DFT results

Q: What does DFT-HSE06 give for MgHgSn2As4 [I-4]?
A: The theoretical E_gap is 0.41 eV.

Task: estimate the DFT-HSE06 result for HfAsBi [P4/nmm].
Answer: volume per atom 23.7 Å³ per atom

Q: What does mBEEF give for FrLiHgSe2 [I-4m2]?
A: The volume per atom is 30.1 Å³ per atom.

Q: What does TPSS give for MgZnSe2 [Pmn21]?
A: The electron effective mass is 0.17 m₀.

Task: estimate the DFT-PBEsol result for YLaAl4 [F-43m] (lattice fixed to that of YScAl4) (remark: without LO-TO splitting).
Answer: top zone-centre optical mode 430 cm-1

Q: What does evGW@r2SCAN give for InGa3P3As [R3m]?
A: The theoretical lowest direct bandgap is 1.388 eV.

Task: estimate the B3PW91 result for hafnium(IV) nitride [Fd-3m].
Answer: theoretical E_gap 2.27 eV
When Hf3N4 (I-43d) is measured, the band gap is 1.8 eV (at an unstated temperature, by x-ray absorption and emission).

Q: What does DFT-HSE06 give for RbNaZnO2 [I4mm]?
A: The theoretical E_gap is 3.10 eV.

Q: What does DFT-r2SCAN give for RhSn2 [Fm-3m] (biaxially strained by -1% in the (001) plane)?
A: The theoretical E_gap is 0.00 eV.
Experiment gives unstrained RhSn2 (C16, I4/mcm) a band gap of 0 eV (a metal, no gap).

Q: What does r2SCAN+rVV10 give for GaSc3Se3Te3 [Pm]?
A: The theoretical density is 4.927 g cm⁻³, the average nearest-neighbor distance is 2.587 Å, the lattice parameter along the a axis is 6.761 Å, the lattice constant b is 4.038 Å, the lattice constant c is 10.46 Å and the lattice angle β of the conventional cell is 103.5 degrees.

Q: What does EV93 give for Ba3TiSe5 [I4/mcm] (remark: doubtful)?
A: The electron effective mass is 2.46 m₀.

Task: estimate the DFT-PBEsol result for InGa3Al4N8 [R3m].
Answer: minimum optical phonon frequency ω_min at the Γ point (imaginary modes negative) 54.34 cm-1

Q: What does DFT-r2SCAN give for Sn7S2Se2Te3 [C2/m] (remark: without LO-TO splitting)?
A: The top zone-centre optical mode is 177 cm-1.

Q: What does MN15 give for AgIn3As2S2 [P-4m2] (under an applied pressure of 4.5 GPa)?
A: The theoretical E_gap is 2.23 eV.

Task: estimate the DFT-HSE06 result for SnGe [R-3m] ((0001)-plane biaxial strain: +2%, cell clamped out of plane).
Answer: density of electronic states g(E) within roughly 0.2 eV on either side of the Fermi level 0.096 states/eV per atom

Task: estimate the GAM result for Ba2Zn2AsSbF2 [P4mm] (uniaxially strained by -1.5% along [100], zero transverse strain).
Answer: energy difference ΔE with respect to the unstrained lattice 1.676 meV/atom and σ_uniaxial (tensile > 0) -1.339 GPa

Q: What does rev-vdW-DF2 give for CsNaK4I6 [C2/m]?
A: The electron effective mass is 0.32 m₀.

Task: estimate the DFT-PBEsol result for NaRa2O6Br [Fm-3m] (biaxially strained by -1.5% in the (001) plane) (remark: without LO-TO splitting).
Answer: top zone-centre optical mode 637 cm-1

Task: estimate the DFT (LDA) result for Ga2Al [C2/m] (remark: doubtful: it includes the strain energy of another functional's geometry).
Answer: ΔE_f 0.01 eV/atom

Task: estimate the DFT (LDA) result for In2Al3As2Sb3 [R3m] (biaxially strained by -4.5% in the (0001) plane).
Answer: energy difference ΔE with respect to the unstrained lattice 47.68 meV/atom and mean in-plane stress σ_∥ (positive = tensile) -6.414 GPa

Task: estimate the DFT (LDA) result for LiPtH [P4/mmm].
Answer: density of electronic states g(E) within roughly 0.2 eV on either side of the Fermi level 0.144 states/eV per atom

Task: estimate the DFT-PBEsol result for AgCu2SbTe4 [I-42m].
Answer: stiffness matrix element C33 68.33 GPa, stiffness matrix element C44 22.60 GPa, ν_VRH 0.358, polycrystalline longitudinal sound velocity 3.490 km s⁻¹, transverse wave speed c_T in a polycrystalline solid 1.641 km s⁻¹ and θ_D from the mean sound velocity 179.6 K

Task: estimate the PET-MAD-S 1.6 (machine-learned potential) result for CdGa2SnAs4 [I-42m].
Answer: B_0 58 GPa

Task: estimate the M06-SX result for InAlPAs [Pmm2] ((001)-plane biaxial strain: +3%, cell clamped out of plane).
Answer: theoretical lowest direct bandgap 1.612 eV